DFT results

Within rVV10, HfNi3Ge2 [P63/mmc] is found to have a density of states N(E) averaged over approximately E<sub>F</sub> ± 0.4 eV of 0.572 states/eV per atom.
TiMnSb [P6<sub>3</sub>/mmc] was studied in PBEsol, where its lattice parameter a equals 4.481 Å, its cell parameter along the c axis equals 5.496 Å, its mass per unit volume equals 7.805 g cm⁻³, its avg. NN distance r<sub>NN</sub> equals 2.641 Å and its separation of the closest pair of atoms equals 2.587 Å.
Within PBEsol, Sn<sub>2</sub>SiN<sub>4</sub> [Imma] (remark: doubtful) is found to have an ε<sub>s</sub> of 16.8.
Within PBEsol, the (110) surface of Rb2LaOsO6 [Fm-3m] (6.0 Å film) is found to have a density of states N(E) averaged over approximately E<sub>F</sub> ± 0.2 eV of 0.442 states/eV per atom.
Within r²SCAN, the (100) surface of WNi3 [I4/mmm] (5.3 Å film) is found to have a surface energy per unit area of 3.04 J m-2.
Within HSE06, Ga replacing Sn in a sheet of ZrTi<sub>2</sub>Sn<sub>2</sub>Se<sub>10</sub> (1/6 substitution) is found to have a workfunction of 6.15 eV.
Within SevenNet-0 (machine-learned potential), CdHgZn8Se6Te4 [C2] is found to have a K<sub>0</sub> of 48 GPa.
Within SevenNet-0 (machine-learned potential), theta-tantalum nitride [P-6m2] is found to have a volume per atom of 10.9 Å³ per atom. As measured, it has a volume of 10.78 Å³/atom (diffraction).
the Ti<sub>4</sub>CoAg (101) surface [P4/mmm] (film thickness 11.3 Å) was studied in r2SCAN+rVV10, where its density of states N(E) averaged over approximately E<sub>F</sub> ± 0.2 eV equals 0.725 states/eV per atom, its spin polarization ratio near the Fermi energy equals 19.01 % and its maximum atom-resolved spin moment equals 1.529 μ_B.
Within TASK, a two-dimensional crystal of Li<sub>2</sub>PdBr<sub>6</sub> [P-31m] (1 monolayer) is found to have an E<sub>vac</sub> − E<sub>VBM</sub> of 7.61 eV.
Within PBEsol, ordered CoGe<sub>0.2</sub>Si<sub>0.8</sub> [P4/m] is found to have a volume per atom of 10.8 Å³ per atom.
Within HSE06, the (11-20) surface of LaAgSeTe [R-3m] (7.1 Å film) is found to have a theoretical bandgap of 2.07 eV.